Crystal & Symmetry & System & experiment & Method & Result \\
\hline
zirconium chloride (ZrCl₄) & No. 13 & +1.2% (010) biaxial strain & ZrCl4 (P2/c): a = 6.361, b = 7.407, c = 6.256 Å (X-ray diffraction, on the paper's own axes); unstrained ZrCl4 (P2/c): density = 2.8 g/cm³ (specific gravity) & PBE+D3(BJ) & cell length a 6.401 angstrom; lattice parameter b 7.345 angstrom; unit-cell parameter c 6.283 angstrom; ρ 2.766 g/cm³; nearest-neighbor distance averaged over all atoms 2.398 angstrom; minimum distance from Zr to its nearest neighbors 2.326 angstrom \\
NaHo₄Co₁₀P₁₀ & No. 87 & - & - & DFT-PBE & cell length a 8.559 angstrom; unit-cell parameter c 9.353 angstrom \\